crystal; symmetry; method; cell volume per atom [A^3/atom]; lab value
NaInSe2; R-3m; optB86b-vdW; 24.2; volume = 23.79 Å³/atom (diffraction)